Crystal  Symmetry  Functional  Pugh ratio (K/G)  Compressional wave velocity [km s⁻¹]  Shear wave velocity [km s⁻¹]  Average sound speed v_avg [km s⁻¹]  Debye temperature T_D [K]  Minimum lattice thermal conductivity κ_min [W/(m·K)]  expt.
wadsleyite (Mg2SiO4)  Imma  r2SCAN  1.49  9.68  5.76  6.37  893  2.6  longitudinal speed of sound 9.65 km/s (Brillouin scattering), transverse speed of sound 5.75 km/s (Brillouin scattering), Debye temperature 888 K (β-phase, 298 K, from elastic constants, from room-temperature elastic moduli); Mg2SiO4 (Pnma): mean speed of sound 5.553 km/s (measured elastic constants)